DFT results

SrMgCo2Si2 (space group P-3m1) was studied in HSEsol (remark: doubtful; without LO-TO splitting), where its highest optical phonon frequency at Γ equals 356 1/cm.
Within HSE06 hybrid DFT, Y3Zn2Si (space group P4/mmm) (remark: without LO-TO splitting) is found to have a highest optical phonon frequency at Γ of 253 1/cm.
Cd4HgZnS6 (space group P3m1) was studied in HSE06 hybrid DFT (remark: without LO-TO splitting), where its highest optical phonon frequency at Γ equals 321 1/cm.
Within GGA-PBEsol, MgMnNi4Au2N2 (space group I4/mmm) (ε_biax = -3% in the (100) plane, all other strains zero) (remark: not the ground state; without LO-TO splitting) is found to have a highest optical phonon frequency at Γ of 718 1/cm.
Mg2CuAlSe4 (space group I-42m) (biaxial ε∥ = +1.5%, (100) plane) was studied in r2SCAN meta-GGA (remark: without LO-TO splitting), where its highest optical phonon frequency at Γ equals 348 1/cm.
Within GGA-PBEsol, Ag5Cu (space group Pmmm) (remark: without LO-TO splitting) is found to have a highest optical phonon frequency at Γ of 185 1/cm.
Within PET-OMat-S (machine-learned potential), ZnIn4Sb4S (space group R3m) (remark: without LO-TO splitting) is found to have a highest optical phonon frequency at Γ of 274 1/cm.
Within DFT-LDA, AuAgCl6 (space group P312) (sheared by +3.38% between the [0001] and [1-100] axes) (remark: without LO-TO splitting) is found to have a highest optical phonon frequency at Γ of 292 1/cm.
Within SOGGA, Ba3MgO (space group Pm-3m) (biaxial ε∥ = -1%, (001) plane) (remark: without LO-TO splitting) is found to have a highest optical phonon frequency at Γ of 145 1/cm.
MgMnCo4Au2N2 (space group I4/mmm) was studied in PET-OMat-S (machine-learned potential) (remark: without LO-TO splitting), where its highest optical phonon frequency at Γ equals 589 1/cm.
In the lab, BaTiO3 (R3m) at ambient pressure shows a highest zone-centre phonon of 522 cm⁻¹ (single crystal, Raman scattering). rhombohedral BaTiO3 (under an applied pressure of 4 GPa) was studied in PET-OMAD-S (machine-learned potential) (remark: without LO-TO splitting), where its highest optical phonon frequency at Γ equals 500 1/cm.
Within HSE06 hybrid DFT, half-Heusler NbIrGe (remark: without LO-TO splitting) is found to have a highest optical phonon frequency at Γ of 224 1/cm.
Within PET-OMat-S+D3(BJ) (machine-learned potential), Cu2CdGeTe4 (space group I-42m) (+1.6% uniaxial strain along [001]) (remark: without LO-TO splitting) is found to have a highest optical phonon frequency at Γ of 227 1/cm.
Within GGA-PBEsol, C5Si3 (space group Cm) (remark: without LO-TO splitting) is found to have a highest optical phonon frequency at Γ of 1006 1/cm.
SO2Cl2 (space group Fdd2) was studied in rVV10 (remark: without LO-TO splitting), where its highest optical phonon frequency at Γ equals 1332 1/cm.
Within GGA-PBEsol, Hf2WAl3 (space group R-3m) (+1.5% uniaxial strain along [0001]) (remark: without LO-TO splitting) is found to have a highest optical phonon frequency at Γ of 496 1/cm.
Within r2SCAN meta-GGA, CsRbPdF4 (space group Pmmm) (remark: without LO-TO splitting) is found to have a highest optical phonon frequency at Γ of 514 1/cm.
Within r2SCAN meta-GGA, Cu2In2SO3 (space group Cm) (remark: without LO-TO splitting) is found to have a highest optical phonon frequency at Γ of 597 1/cm.
Zr2As (space group I4/mmm) (uniaxially strained by +1% along [001]) was studied in GGA-PBEsol (remark: without LO-TO splitting), where its highest optical phonon frequency at Γ equals 280 1/cm.
Ba4As (space group Pm-3m) was studied in GGA-PBEsol (remark: without LO-TO splitting), where its highest optical phonon frequency at Γ equals 118 1/cm.
In the lab, unstrained GaSe (hexagonal layered (beta), P63/mmc) shows a highest zone-centre phonon of 306.4 cm⁻¹ (single crystal, Raman scattering). 2H beta-GaSe (biaxial ε∥ = +2%, (10-10) plane) was studied in rVV10 (remark: without LO-TO splitting), where its highest optical phonon frequency at Γ equals 283 1/cm.
Within N12, LuCuO2 (space group R-3m) (remark: without LO-TO splitting) is found to have a highest optical phonon frequency at Γ of 679 1/cm.
Within GGA-PBEsol, Cs2SeI4 (space group I4/mmm) (ε_biax = +2.4% in the (001) plane, all other strains zero) (remark: without LO-TO splitting) is found to have a highest optical phonon frequency at Γ of 150 1/cm.
Within PET-OMAD-S (machine-learned potential), NbIrCo (space group P63/mmc) (under an applied pressure of 4 GPa) (remark: without LO-TO splitting) is found to have a highest optical phonon frequency at Γ of 261 1/cm.